Calculated properties

[r²SCAN] tin dioxide (#154): volume per atom = 16.7 Å^3/atom [lab value: SnO2 (P42/mnm): volume 11.92 Å³/atom (diffraction)]